Calculated properties

When C₂O₆RbSc (C2/c) is calculated with hybrid DFT (HSE06), the calculated smallest direct gap is 6.00 eV and the calculated band-gap energy (incl. SOC) is 5.70 eV.

When NiPd6Au2 (Fmmm) is calculated with DFT (r2SCAN), the volume is 15 A^3/atom.

We ran r²SCAN+rVV10 on La₄N₂PTe₂ (C2/m) and found that its La 5d orbital occupancy per atom is 1.8, its centre of gravity of the occupied La 5d states with respect to the top of the valence band is -2.32 eV, its La 4f orbital occupancy per atom is 0.2, its centre of gravity of the occupied La 4f states with respect to the top of the valence band is -1.08 eV, its P 3p orbital occupancy per atom is 3.7 and its centre of gravity of the occupied P 3p states with respect to the top of the valence band is -1.37 eV.

We ran r²SCAN with spin–orbit coupling on CoMnSn₄ (I4/m) and found that its m_L(Co) with spins along the c direction is 0.047 Bohr magnetons and its Co orbital moment for magnetization along the a axis is 0.062 Bohr magnetons.

When NdOs₄P₁₂ skutterudite is calculated with DFT (r2SCAN), the Nd 5d orbital occupancy per atom is 2.1, the E_F-referenced center of mass of the occupied Nd 5d partial DOS is -3.88 eV, the Os 5d orbital occupancy per atom is 7.2, the E_F-referenced center of mass of the occupied Os 5d partial DOS is -2.44 eV, the P 3p orbital occupancy per atom is 3.4 and the E_F-referenced center of mass of the occupied P 3p partial DOS is -3.92 eV.

We ran DFT (r2SCAN) on Mg2TiRh3 (P4/mmm) and found that its Im ε_inter at ħω = 3 eV is 17 and its Im ε_inter at ħω = 5 eV is 8.0.

We ran r²SCAN+U on F₈Fe₂Mn (I4̄2m) and found that its incompressibility is 108 GPa.

We ran DFT (r2SCAN) on Au₃Ba₂Bi (Fmmm) and found that its average Bader volume of Ba is 27.6 Å^3, its average Bader volume of Au is 31.0 Å^3 and its average Bader volume of Bi is 37.2 Å^3.

We ran DFT (r2SCAN) on Ba₅N₆Si₂ (C2/m) and found that its volume is 19 A^3/atom. When Ba5N6Si2 (P212121) is measured, the volume is 18.66 Å³/atom (diffraction).

When US4Cl (P-1) is calculated with hybrid DFT (HSE06), the calculated smallest direct gap is 1.78 eV.

We ran hybrid DFT (HSE06) on CuF₉Hg₂Rb₃ (C2/m) and found that its calculated smallest direct gap is 2.98 eV and its calculated band-gap energy (incl. SOC) is 2.59 eV.

When Ni₅Pt (Amm2) is calculated with DFT (r2SCAN), the Ni 3d partial density of states at the Fermi level per eV per Ni atom is 1.32 and the Pt 5d partial density of states at the Fermi level per eV per Pt atom is 0.49.